Calculated properties

Al<sub>12</sub>CoNi in P-1, ε_[001] = +2.4%, uniaxial | HSEsol | calculated bandgap: 0.0 eV
Al<sub>2</sub>As<sub>3</sub>In<sub>2</sub>P in Cmmm, under 2 GPa pressure | HSE | calculated bandgap: 0.0 eV
ThBi in R-3m | AM05+SOC | calculated bandgap: 0.0 eV
Ge<sub>6</sub>Mg in Cmcm | HSE (remark: doubtful: it relaxed to a cell whose proportions differ from the given one's by over 8%) | DOS within ~0.4 eV of E<sub>F</sub>: 0.225 states/eV per atom
tungsten disilicide (WSi<sub>2</sub>) in Pnma, ε<sub>biax</sub> = -0.8% in the (001) plane | PET-OMat-S (machine-learned potential) | atomic volume: 14 Å^3/atom [observed: unstrained WSi2 (I4/mmm): volume 13.48 Å³/atom (diffraction)]
Ag<sub>3</sub>Pd<sub>5</sub> in C2/m, C2/m-ordered, unlike-pair fraction 54% | r²SCAN | atomic volume: 16 Å^3/atom
AcInOSe<sub>2</sub> in P4/nmm | GGA-PBEsol | atomic volume: 24 Å^3/atom
Au<sub>3</sub>CuO<sub>8</sub>Rb<sub>4</sub> in Cm, under 1.5 GPa pressure | HSE | longest center-to-vertex distance in the Rb coordination polyhedron: 3.046 angstrom | volume change: -6.286 %
HfSnSe2Te2 in P3m1, at 6 GPa | r2SCAN+D3(BJ) | lattice parameter along the a axis: 3.787 angstrom | unit-cell parameter c: 24.19 angstrom | theoretical density: 7.851 g/cm³ | avg. NN distance r<sub>NN</sub>: 2.741 angstrom | shortest Hf–neighbor distance in the first coordination shell: 2.652 angstrom | longest center-to-vertex distance in the Hf coordination polyhedron: 2.826 angstrom
Cd<sub>3</sub>Mg<sub>4</sub>Se<sub>5</sub>Te<sub>2</sub> in R3m | r²SCAN | theoretical density: 5.559 g/cm³ | avg. NN distance r<sub>NN</sub>: 2.819 angstrom | lattice parameter along the a axis: 4.023 angstrom | unit-cell parameter c: 69.33 angstrom | mean distance between the cadmium site and the 6 closest atoms: 2.899 angstrom
Ca4TiN4 in P-1, -3% uniaxial strain along [001] | r²SCAN | atomic volume: 16 Å^3/atom [observed: unstrained Ca4TiN4 (P-1): volume 15.77 Å³/atom (diffraction)]
Cl<sub>2</sub>FLa in R3m | HSE06+D3 | reciprocal of the direction-averaged inverse hole effective mass: 1.232 mₑ
Ge2RhSe2Te2 in C2/m | DFT-LDA | DOS within ~0.2 eV of E<sub>F</sub>: 0.371 states/eV per atom
VAs in I41md | HSE | atomic volume: 14 Å^3/atom
Al<sub>6</sub>As<sub>7</sub>In<sub>2</sub>Sb in P3m1 | PET-OMat-S (machine-learned potential) | modulus of rigidity (Hill average): 31.34 GPa | VRH-averaged elastic modulus E: 79.50 GPa | elastic constant C<sub>11</sub>: 98.32 GPa | elastic constant C<sub>12</sub>: 36.04 GPa | elastic constant C<sub>13</sub>: 31.77 GPa | elastic constant C<sub>33</sub>: 120.2 GPa
Ba<sub>2</sub>MoO<sub>6</sub>Zn in Fm-3m | HSE | calculated bandgap: 3.7 eV
Ag12In3Bi in Im-3m, -3.6% uniaxial strain along [001], other dimensions held | GGA-PBEsol | strain energy per atom: 9.192 meV atom⁻¹ | stress along the uniaxial loading direction (positive for tension): -4.462 GPa
AuCl<sub>4</sub>Na<sub>5</sub> in C2/m | r2SCAN-L (remark: doubtful: it includes the strain energy of another functional's geometry) | formation energy: -1.6 eV atom⁻¹
NbS<sub>7</sub>SeW<sub>3</sub> in P3m1 | optB88-vdW (remark: doubtful: it includes the strain energy of another functional's geometry) | formation energy: -1.0 eV atom⁻¹
Pb2Lu2ZnW2O12 in R-3 | MACE-MPA-0+D3(BJ) (machine-learned potential) | softest optical mode frequency at q = 0 (negative if unstable): 46.56 1/cm
PbSe<sub>6</sub>Sr<sub>5</sub> in P-31m | GAM | Debye temperature Θ<sub>D</sub> from the average sound velocity: 226.2 K
rhombohedral lanthanum chromite, ε<sub>biax</sub> = -3% in the (10-10) plane | GGA-PBEsol (remark: doubtful) | reciprocal of the direction-averaged inverse hole effective mass: 5.409 mₑ
C<sub>6</sub>H<sub>10</sub>O<sub>3</sub> in P3<sub>2</sub>, under 8 GPa pressure | r2SCAN+D3(BJ) (remark: without LO-TO splitting) | top zone-centre optical mode: 3345 1/cm
D019 SnTi<sub>3</sub>, uniaxial ε_[0001] = +1.5%, ε<sub>⊥</sub> = 0 | DFT-LDA | calculated bandgap: 0.0 eV